DFT results

At the SG4 level, Cd3ZnS4 (No. 215) shows a calculated band-gap energy of 1.3 eV.

At the DFT-r2SCAN level, magnesium boron nitride (No. 123) (uniaxially strained by +2.4% along [110], zero transverse strain) shows a mean nearest-neighbor separation of 1.750 Å, a shortest bond length from N to its first coordination sphere of 1.343 Å and a maximum first-shell bond length around nitrogen of 2.228 Å.

At the DFT-HSE06 level, cobalt distannide (No. 140) (+2.4% axial strain in the [100] direction) shows a volume of 18 Å³ per atom. When unstrained CoSn2 (I4/mcm) is measured, the volume is 18.42 Å³/atom (diffraction).

According to DFT-r2SCAN, GeSn4C (No. 8) (at a pressure of 4.5 GPa) has a maximum first-shell bond length around germanium of 1.959 Å and a relative change in volume ΔV/V0 of -6.094 %.